crystal & symmetry & method & V/N [A^3/atom] & experiment \\
\hline
trigonal ordered Si0.5Ge0.375Sn0.125 & P3m1, no. 156 & PET-OMat-S (machine-learned potential) & 23.4 & - \\
orthorhombic CdCl2 (cadmium chloride) & Pnnm, no. 58 & PET-OMAD-S (machine-learned potential) & 24.4 & CdCl2 (R-3m): volume = 24.94 Å³/atom (diffraction) \\
orthorhombic TiNbSi2 & Pmmm, no. 47 & PBE & 15.3 & - \\
Ba2ZrSnO6 & P4/mmm & SevenNet-0 (machine-learned potential) & 15.1 & - \\